Simulation summary

Calculations on Na3AgC2O6 (P-6m2) with MACE-MPA-0+D3(BJ) (machine-learned potential) yield a max. Γ phonon freq. (computed cell) of 1399 cm-1.

With DFT-PBE, we obtain for the (001) monoclinic HfO2 surface (slab thickness = 7.9 Å) an E_vac − E_CBM of 2.88 eV. As measured, HfO2 (phase not stated) has an electron affinity of 2.5 eV.

With DFT-r2SCAN, we obtain for a neutral Li interstitial in SiO2 (P6322) (36-atom cell, Si-rich) a ΔEf of 1.85 eV.

Calculations on zinc at the silicon position in Mo5B2Si (Fmmm) (substitution level 1/4) with DFT-PBEsol yield a cell length a of 8.499 Å, a lattice parameter b of 8.502 Å, a c-axis length of 11.03 Å, an average distance from the dopant site to its 10 nearest neighbors of 2.613 Å and a ΔV/V (per-atom volumes) of 0.297 %.

With PET-OMat-S (machine-learned potential), we obtain for neutral interstitial silicon in 4H-SiC (supercell size: 32 atoms, chemical potential limit: C-rich) a ΔEf of 9.03 eV.

With DFT-PBE, we obtain for the (010) m-ZrO2 surface (slab thickness = 5.2 Å) an ionization potential (IP) of 3.83 eV.

Calculations on Hf2ZrS4Se2 (C2/m) with PBE+D3(BJ) yield a hole eff. mass (directional harmonic avg.) of 0.510 m_0, a VRH shear modulus G of 26.79 GPa, a VRH-averaged elastic modulus E of 64.77 GPa and a polycrystalline Poisson's ratio ν (Hill average) of 0.209.

Calculations on CrAs (Pnma) with DFT-PBE yield a cell length a of 5.664 Å, a lattice parameter b of 3.577 Å, a c-axis length of 6.273 Å, a mass density of 6.634 g/cm3, a mean nearest-neighbour distance of 2.473 Å and a shortest interatomic distance of 2.473 Å. In the lab, it shows a = 5.652, b = 3.465, c = 6.209 Å (powder X-ray diffraction, on the paper's own axes) and a density of 6.81 g/cm³ (B31 (MnP type)).